First-principles data

crystal; symmetry; system; method; remark; result; expt.
Ni3Sn2Bi2; C2/m; (001) surface, 10.4 Å film; LDA; -; electron work function 4.4 eV; -
ordered Sc0.5Al0.5N; P4/mmm; (1 1 0) facet, 6.4 Å film; WC; -; calculated smallest valence-to-conduction band gap at the same k-point 1.337 eV; -
CdI2-type HfSe2; -; two-dimensional crystal, 1 layer; PET-OMAD-S+D3(BJ) (machine-learned potential); -; cleavage energy 0.7 J/m^2; -
HfTiS2Se2; Pm; -; r2SCAN+rVV10; doubtful: it includes the strain energy of another functional's geometry; ΔEf -1.6 eV atom⁻¹; -
ordered SnS0.5Se1.5; C2/m; -; PBE+D3(BJ); doubtful; electron effective mass m* 0.29 m₀; -
RhIrO4; Pmn21; N substituting for O (next to 3 Rh), 12.5% N; PBEsol; -; "lattice parameter a 3.113 Å; lattice parameter b 8.981 Å; lattice parameter c 4.492 Å; avg. dopant–NN distance (3 neighbors) 1.904 Å; relative variation of the volume per atom 0.309 %"; -
akimotoite (MgSiO3); R-3; (11-20) facet, 9.4 Å film; optB88-vdW; -; calculated smallest valence-to-conduction band gap at the same k-point 3.760 eV; bulk MgSiO3 (enstatite, Pbca): band gap 8.8 eV (300 K, normal-incidence specular reflectance)
BiSbSe2Te; R3m; -; r2SCAN+D4; doubtful: it includes the strain energy of another functional's geometry; ΔEf -0.3 eV atom⁻¹; -
NiCu6; C2/m; (1 0 0) facet, 8.3 Å film; r2SCAN; -; electron work function 4.6 eV; -
orthorhombic NiSi; Pnma; (1 1 0) facet, 5.6 Å film; PBEsol; -; "mean nearest-neighbour (NN) spacing 2.190 Å; slab thickness between the outermost nuclei 4.788 Å; minimum atomic pair distance r_min 2.137 Å"; -
ordered Hf0.5Zr0.5O2; -; (001)-oriented film, about 8 Å thick ({101} on the underlying tetragonal axes), with Se for the outermost O; PBEsol; -; electron affinity 5.0 eV; -
Nb3C2I; P-3m1; -; PBEsol; -; ΔEf -0.5 eV atom⁻¹; -
zinc-blende GaP; F-43m; (110) surface, 11.5 Å film; PBEsol+D3; -; VBM depth below vacuum 5.3 eV; ionisation energy 6.01 eV ((110) face)
hexagonal Y2O3; P-3m1; F replacing O (6-fold site), under +1% of biaxial strain in the (0001) plane, 1 in 18; SevenNet-0+D3(BJ) (machine-learned potential); -; substitution energy E_sub 0.5 eV; -
GeSn3Si2N8; C2; neutral Sn vacancy (site 2 of 2), 28-atom cell, from the pure elements; SevenNet-0+D3(BJ) (machine-learned potential); -; formation enthalpy 7.6 eV; -
WMoS2Se2; P3m1; neutral S antisite on the W site, 24-atom cell; PBE+D3(BJ); -; "mean outward NN displacement Δr around the defect 0.080 Å; largest displacement of a host atom 0.140 Å"; -
NbSi3C4; P3m1; neutral C vacancy (site 2 of 4), 32-atom cell; PBE; -; density of electronic states g(E) within roughly 0.4 eV on either side of the Fermi level 0.318 states/eV per atom; -
Hf4CN3; C2/m; (0 1 0) facet, 8.1 Å film; PBE; -; electron work function 3.4 eV; -
PbB2SnO6; R-3; neutral missing B atom, 40-atom cell; PBEsol; -; "calculated largest Eg near the Fermi energy 2.898 eV; calculated energy of the lowest unoccupied state relative to the highest occupied state 0.000 eV"; -
VHfZrNbO8; I-4; -; PBE0+D3(BJ)-ATM; doubtful: it includes the strain energy of another functional's geometry; ΔE_mix vs. I-4 VHf2NbO8 and I-4 VZr2NbO8 0.632 meV/atom; -
MnFeNi6; Fm-3m; -; LDA; -; "density of electronic states g(E) within roughly 0.4 eV on either side of the Fermi level 0.833 states/eV per atom; spin polarization near the Fermi level -26.53 %; max. atomic spin moment ms 3.333 μB"; -
MoReS3Se; Pm; two-dimensional crystal, 1 layer; r2SCAN+rVV10; -; density of electronic states g(E) within roughly 0.2 eV on either side of the Fermi level 0.526 states/eV per atom; -
fluorite-type CoSi2; Fm-3m; (1 1 1) facet, 9.3 Å film; PBE; -; surface energy γ 1.5 J/m^2; -
scheelite-type HfGeO4; -; neutral missing O atom, 24-atom cell; PBE0@PBE; -; "calculated largest Eg near the Fermi energy 4.832 eV; calculated energy of the lowest unoccupied state relative to the highest occupied state 4.832 eV"; -